Calculated properties

Q: What does HSE06@PBE give for MgCd2SnO4 in Amm2 (-1% [010] uniaxial strain)?
A: The calculated band gap Eg is 1.12 eV.

Q: What does revTPSS give for YScGaN3 in I4mm?
A: The calculated band gap Eg is 0.68 eV.

Task: estimate the PBEsol result for Sn3GeO8 in Immm.
Answer: calculated band gap Eg 0.57 eV

Q: What does r²SCAN give for PtNiGe in P3m1?
A: The calculated band gap Eg is 0.00 eV.

Q: What does PBE give for Pt2PdNiSi4 in Pm (at a pressure of 12 GPa)?
A: The calculated band gap Eg is 0.00 eV.

Q: What does LDA give for HgZn5Se6 in Pm?
A: The calculated band gap Eg is 0.66 eV.

Q: What does HSE06@PBE give for ZrWO5 in I4mm (at 6 GPa)?
A: The calculated band gap Eg is 3.31 eV.

Q: What does HSE06@PBE give for SnGeSi2O8 in Cmm2?
A: The calculated band gap Eg is 4.36 eV.

Task: estimate the r²SCAN result for Sr2AgInO4 in P4/mmm (using the Ba2AgInO4 cell parameters).
Answer: calculated band gap Eg 1.56 eV

As measured, unstrained Cs (bcc, Im-3m) has a band gap of 0 eV (a metal, no gap).
Task: estimate the PBE result for Cs in Im-3m (-1.5% biaxial strain in the (111) plane).
Answer: calculated band gap Eg 0.00 eV

Q: What does r²SCAN give for HfTiSi2 in Pmc21 (+1.2% [100] uniaxial strain)?
A: The calculated band gap Eg is 0.00 eV.

Q: What does PBEsol give for full-Heusler TiFe2Sn (+1% (001) biaxial strain)?
A: The calculated band gap Eg is 0.00 eV.

Q: What does PBEsol give for sodium perrhenate (NaReO4) in I41/a (ε_biax = +3.6% in the (001) plane, all other strains zero)?
A: The calculated band gap Eg is 3.69 eV.

Q: What does B3PW91 give for InAlPAs in Cc?
A: The calculated band gap Eg is 2.47 eV.

Q: What does HSE06@PBE give for a 2D slab of BiSb3S6?
A: The calculated band gap Eg is 1.25 eV.

Task: estimate the r²SCAN result for sodium hexafluoroindate (Na3InF6) in Fm-3m (at a pressure of 5 GPa).
Answer: calculated band gap Eg 5.89 eV

Q: What does SCAN give for Ta3Ni3GeSi2 in P-62m (at a pressure of 12 GPa)?
A: The calculated band gap Eg is 0.00 eV.

As measured, unstrained RuAs2 (Pnnm) has an optical gap of 0.8 eV (300 K, direct, approximate).
Q: What does r²SCAN give for ruthenium diarsenide (RuAs2) in Pnnm (using the RuP2 cell parameters)?
A: The calculated band gap Eg is 0.41 eV.

Q: What does r²SCAN give for WZr3Te8 in P-6m2?
A: The calculated band gap Eg is 0.00 eV.

Task: estimate the PBE result for NbZr3N4 in Cmmm (shear strain of +6.75% between the [001] and [100] directions).
Answer: calculated band gap Eg 0.00 eV

Task: estimate the r2SCAN+rVV10 result for W3MoTe8 in P-6m2.
Answer: calculated band gap Eg 0.84 eV

Q: What does PBE give for Ge4S5TeSe2 in Cm (using the Sn4S5TeSe2 cell parameters)?
A: The calculated band gap Eg is 0.00 eV.

In the lab, GaTe0.5Se0.5 (alloy, monoclinic, C2/m) shows a band gap of 1.8 eV (nanostructure, photoluminescence).
Q: What does PBEsol+D3 give for Ga2TeSe in P-6m2 (at a pressure of 2 GPa) (remark: doubtful: the gap is so narrow that the bands may be crossed or inverted)?
A: The calculated band gap Eg is 0.12 eV.

Q: What does HSE06@PBE give for GaN5O14 in I-4?
A: The calculated band gap Eg is 3.93 eV.

Task: estimate the PBEsol+U result for Li2CoMn3O8 in R3m (ε_biax = +1% in the (0001) plane, all other strains zero).
Answer: calculated band gap Eg 0.45 eV

Q: What does PBE give for LiBaLaTeO6 in F-43m?
A: The calculated band gap Eg is 3.06 eV.

As measured, AuBe (P213) has a band gap of 0 eV (a metal, no gap).
Task: estimate the LDA result for AuBe in Pm-3m.
Answer: calculated band gap Eg 0.00 eV

Task: estimate the revTPSS result for spinel germanium nitride (uniaxially strained by +2% along [110], zero transverse strain).
Answer: calculated band gap Eg 1.52 eV

Q: What does HSEsol give for a 2D slab of vanadium(V) oxide (V2O5)?
A: The calculated band gap Eg is 2.91 eV.

As measured, ZnO (F-43m) has a band gap of 3.27 eV (zinc blende).
Q: What does r²SCAN give for zinc oxide (ZnO) in F-43m?
A: The calculated band gap Eg is 1.10 eV.

Q: What does AM05 give for Zr4Al3C6 in P63/mmc (-3% [0001] uniaxial strain)?
A: The calculated band gap Eg is 0.00 eV.

Q: What does PBE give for Na4P3Br3 in Imm2?
A: The calculated band gap Eg is 1.73 eV.